Simulation summary

Q: What does r2SCAN give for SrCu$_{2}$GeSe$_{4}$ (Ama2)?
A: The electronic permittivity by r2SCAN is 8.22.

Task: estimate the r2SCAN result for a (0001) slab of PtAg$_{6}$ (R$\bar{3}$m).
Answer: work function 4.0 eV

In the lab, Ba3SnO (Pm-3m) shows a volume of 32.34 Å³/atom (diffraction).
Q: What does r2SCAN+rVV10 give for antiperovskite Ba$_{3}$SnO (Pm$\bar{3}$m)?
A: The volume is 32 Å³/atom.

Task: estimate the G₀W₀@r2SCAN, with the vacuum from r2SCAN result for a (120) slab of ordered In$_{0.5}$GaAl$_{0.5}$O$_{3}$ (Pna2$_{1}$) (remark: a learned potential puts a cut that couldn't be used 0.32 J/m² lower).
Answer: ionisation energy by G0W0 at the most stable face 9.24 eV and electron affinity by G0W0 at the most stable face 4.26 eV

Task: estimate the r2SCAN result for Ti4PbC3 (P63/mmc).
Answer: formation energy -0.8 eV/atom

Q: What does HSEsol give for Cs$_{8}$LaSm$_{7}$Ge$_{8}$Se$_{32}$ (P1) (remark: 4f levels left out)?
A: The theoretical band gap is 2.6 eV.

Task: estimate the r2SCAN+rVV10 result for a (111) slab of B2 TiIr.
Answer: surface energy 2.0 J/m2

Task: estimate the r2SCAN+rVV10 result for the (10-10) surface of Zn3Al2Te6 (R3) (remark: may be polar).
Answer: surface energy 0.5 J/m2